DFT results

crystal  symmetry  case  functional  remark  result  measured
tetragonal Zr2TiGeO8  I-4, No. 82  -  HSE06  -  computed largest spacing between adjacent energy levels near the Fermi level 4.995 eV; computed energy separation between the highest filled and lowest empty states 4.995 eV  -
orthorhombic LaScO3  Pnma  Se substituting for O (4-fold site), 1 in 24  LDA  -  computed largest spacing between adjacent energy levels near the Fermi level 3.543 eV; computed energy separation between the highest filled and lowest empty states 3.543 eV  undoped LaScO3 (Pnma): band gap = 6.0 eV (onset of optical conductivity)
orthorhombic Cs2AgAs  Cmcm, No. 63  -  WC  -  computed largest spacing between adjacent energy levels near the Fermi level 0.993 eV; computed energy separation between the highest filled and lowest empty states 0.993 eV  -
orthorhombic AgCNS  Pnnm, No. 58  point defect Cu(Ag), site fraction 1/8  LDA  -  computed largest spacing between adjacent energy levels near the Fermi level 2.077 eV; computed energy separation between the highest filled and lowest empty states 2.077 eV  AgCNS (C2/c): band gap = 3.4 eV (powder, nanostructure, diffuse reflectance)
orthorhombic WMo3S6Se2  Imm2, No. 44  -  evGW@r²SCAN  -  computed largest spacing between adjacent energy levels near the Fermi level 1.272 eV; computed energy separation between the highest filled and lowest empty states 1.272 eV  -
InGeS3  -  2D form  HISS  -  computed largest spacing between adjacent energy levels near the Fermi level 2.007 eV; computed energy separation between the highest filled and lowest empty states 2.007 eV  -
tetragonal TlCdF2Cl  P4mm, No. 99  -  r²SCAN+rVV10  -  computed largest spacing between adjacent energy levels near the Fermi level 2.959 eV; computed energy separation between the highest filled and lowest empty states 2.959 eV  -
trigonal BaFeO6I  P312, No. 149  point defect Va(O) (q = 0), supercell size: 27 atoms  rMS-RPBEl  not the ground state  computed largest spacing between adjacent energy levels near the Fermi level 0.906 eV; computed energy separation between the highest filled and lowest empty states 0.906 eV  -
monoclinic CsRbSb2S4  C2, No. 5  -  DD-r²SCANH  -  computed largest spacing between adjacent energy levels near the Fermi level 3.299 eV; computed energy separation between the highest filled and lowest empty states 3.299 eV  -
2H-ScCuO2  P63/mmc  Si substituting for O, 6.25% Si  HSE06  -  computed largest spacing between adjacent energy levels near the Fermi level 1.445 eV; computed energy separation between the highest filled and lowest empty states 0.657 eV  undoped ScCuO2 (phase not stated): band gap = 3.5 eV
Hf2Zr2S5Se3  P3m1  P substituting for S (site 5 of 5), 1 in 15  HSE06+D3(BJ)  doubtful  computed largest spacing between adjacent energy levels near the Fermi level 0.815 eV; total magnetization of the cell 0.500 Bohr magnetons; largest local magnetic moment (spin contribution) 0.103 Bohr magnetons  -
tetragonal lithium thioantimonate  I-42m, No. 121  -  HISS  -  computed largest spacing between adjacent energy levels near the Fermi level 4.045 eV; computed energy separation between the highest filled and lowest empty states 4.045 eV  -
bixbyite In2O3  Ia-3  Ru substituting for In (site 1 of 2), 1 in 16  r²SCAN+rVV10  doubtful: the run may have ended in a false, metastable or unconverged electronic or spin state  computed largest spacing between adjacent energy levels near the Fermi level 1.263 eV; computed energy separation between the highest filled and lowest empty states 0.000 eV  undoped In2O3 (Ia-3): optical gap = 3.7 eV
tetragonal Fr2MgH4  I4/mmm, No. 139  point defect Va(H) (q = 0) (6-fold site), supercell size: 35 atoms  TASK  -  computed largest spacing between adjacent energy levels near the Fermi level 2.697 eV; computed energy separation between the highest filled and lowest empty states 2.026 eV  -
rhombohedral NaAgF6  R-3, No. 148  -  OFR2  -  computed largest spacing between adjacent energy levels near the Fermi level 1.677 eV; computed energy separation between the highest filled and lowest empty states 1.677 eV  -
Zn4S3Se  P63mc  Bi substituting for Se, 1 in 6  HSE06  doubtful: the k-mesh, or the interpolation on it, may be too coarse  computed largest spacing between adjacent energy levels near the Fermi level 1.138 eV; total magnetization of the cell 0.000 Bohr magnetons; largest local magnetic moment (spin contribution) 0.000 Bohr magnetons  -
TiSi2C3  Cm  Ga substituting for Si (site 1 of 4), 1 in 16  r²SCAN+D3(BJ)  -  computed largest spacing between adjacent energy levels near the Fermi level 1.304 eV; computed energy separation between the highest filled and lowest empty states 0.264 eV  -
rhombohedral Tl2InTiCl6  R-3, No. 148  point defect S(Cl), site fraction 1/18  HSE06  doubtful  computed largest spacing between adjacent energy levels near the Fermi level 2.218 eV  -
Lu2O3  R-3c  S substituting for O, 1 in 18  DD-RSH-CAM  -  computed largest spacing between adjacent energy levels near the Fermi level 6.078 eV; computed energy separation between the highest filled and lowest empty states 6.078 eV  undoped Lu2O3 (cubic, Ia-3): band gap = 5.8 eV
orthorhombic Ag2CdSnS2Se2  Fmm2, No. 42  point defect Zn(Ag), dopant: Zn, 25%  PBEsol  -  computed largest spacing between adjacent energy levels near the Fermi level 0.621 eV; computed energy separation between the highest filled and lowest empty states 0.000 eV  -
MoSSe  Pmma  neutral S-on-Se antisite, 24-atom cell  DD-PBE0  -  computed largest spacing between adjacent energy levels near the Fermi level 1.164 eV; computed energy separation between the highest filled and lowest empty states 1.164 eV  MoSSe (Janus 1H monolayer, P3m1): optical gap = 1.75 eV (monolayer, 77 K, photoluminescence)
monoclinic Ga2AlN3  Pm, No. 6  point defect Al(Ga) (q = 0) (site 3 of 4), supercell size: 24 atoms  r²SCANh  -  computed largest spacing between adjacent energy levels near the Fermi level 3.794 eV; computed energy separation between the highest filled and lowest empty states 3.794 eV  Ga2AlN3 (alloy, P63mc): band gap = 4.09 eV (film, photoluminescence peak)
monoclinic Ag4HgGe2S7  Cc, No. 9  -  HSE06  -  computed largest spacing between adjacent energy levels near the Fermi level 1.634 eV; computed energy separation between the highest filled and lowest empty states 1.634 eV  -
Al5PAsSb3  R3m  -  HSE06  -  computed largest spacing between adjacent energy levels near the Fermi level 1.045 eV; computed energy separation between the highest filled and lowest empty states 1.045 eV  -